According to DFT-r2SCAN, CeNi5Sn3 (Cmcm, No. 63) has a V/N of 17.4 Å³/atom.
According to DFT-r2SCAN, Cs2HgSn2 (P-42m, No. 111) has a V/N of 60.5 Å³/atom.
According to DFT-r2SCAN, LaRh3Zn2 (P6/mmm, No. 191) has a V/N of 17.2 Å³/atom.
According to DFT-PBE, ScTi4PdBi2 (I4/mcm) has a V/N of 19.8 Å³/atom.
At the r2SCAN+U level, La2CrVO6 (C2/m) shows a V/N of 12.0 Å³/atom.
According to r2SCAN+U, MgFeF6 (P-1) has a V/N of 12.0 Å³/atom.
According to r2SCAN0, RbAl(SO4)2 (rubidium aluminum sulfate) (P-3m1, No. 164) has a V/N of 14.2 Å³/atom.
At the r2SCAN+U level, KCr2F6 (P212121) shows a V/N of 16.4 Å³/atom.
At the r2SCAN+rVV10 level, Hg2SiSe4 (I-4) shows a V/N of 25.8 Å³/atom.
According to HSEsol, TlCdBr3 (Pnma, No. 62) has a V/N of 29.3 Å³/atom. Experimentally, it has a volume of 29.86 Å³/atom (diffraction).
According to DFT-r2SCAN, MnFeVO4 (Imma) has a V/N of 10.7 Å³/atom.
At the DFT-r2SCAN level, KCaZr2F11 (P-1, No. 2) shows a V/N of 16.5 Å³/atom.
At the DFT-r2SCAN level, Gd4Ni4Si7 (Cmcm) shows a V/N of 16.8 Å³/atom.
At the rev-vdW-DF2 level, CaHfS3 (Cmcm) shows a V/N of 20.7 Å³/atom.
According to DFT-r2SCAN, Ta4Rh3B3 (Pm-3m, No. 221) has a V/N of 13.8 Å³/atom.
At the r2SCAN+U level, quadruple perovskite CaCu3Fe4O12 (Im-3, No. 204) shows a V/N of 9.9 Å³/atom.
At the r2SCAN+U level, Cs3NiO2(O2)2 (P-1) shows a V/N of 23.2 Å³/atom.
At the DFT-r2SCAN level, Cs3IO4 (I-43m, No. 217) shows a V/N of 26.5 Å³/atom.
According to r2SCAN+rVV10, SrHg2F6 (Immm) has a V/N of 14.7 Å³/atom.
According to DFT-PBE, Li6BaSnO6 (R-3m, No. 166) has a V/N of 10.6 Å³/atom.
According to DFT-r2SCAN, PbO2 (lead dioxide) (P-3m1, No. 164) (ISPIN = 1) has a V/N of 15.2 Å³/atom. When PbO2 (P42/mnm) is measured, the volume is 13.88 Å³/atom (diffraction).
At the r2SCAN+U level, Sr2CoMoO6 (Fm-3m, No. 225) shows a V/N of 12.4 Å³/atom.
According to r2SCANh, BiTaO4 (bismuth tantalate) (I41/a, No. 88) has a V/N of 13.3 Å³/atom. As measured, BiTaO4 (Pnna) has a volume of 13.72 Å³/atom (diffraction).
At the DFT-PBE level, Li2MoO4 (lithium molybdate) (Cmcm, No. 63) shows a V/N of 12.2 Å³/atom. When Li2MoO4 (R-3) is measured, the volume is 13.49 Å³/atom (150 K, diffraction).
At the DFT-r2SCAN level, CoNi2H2 (Immm, No. 71) shows a V/N of 7.3 Å³/atom.
According to DFT-r2SCAN, IrF7 (iridium heptafluoride) (Aea2, No. 41) has a V/N of 14.8 Å³/atom.
According to DFT-r2SCAN, LuAuIn (F-43m, No. 216) has a V/N of 24.4 Å³/atom.
At the DFT-r2SCAN level, CeAg4Bi (F-43m, No. 216) shows a V/N of 22.2 Å³/atom.
According to DFT-r2SCAN, KBeSi (P-6m2, No. 187) has a V/N of 23.7 Å³/atom.
According to r2SCAN+D3, CaGa2Se4 (calcium selenogallate) (Cc, No. 9) has a V/N of 25.3 Å³/atom. When CaGa2Se4 (Fddd) is measured, the volume is 25.00 Å³/atom (diffraction).
At the r2SCAN+rVV10 level, NaLaCl4 (P3, No. 143) (ISPIN = 1) shows a V/N of 23.8 Å³/atom.
According to DFT-r2SCAN, GdYTi3N5 (R3m, No. 160) has a V/N of 11.3 Å³/atom.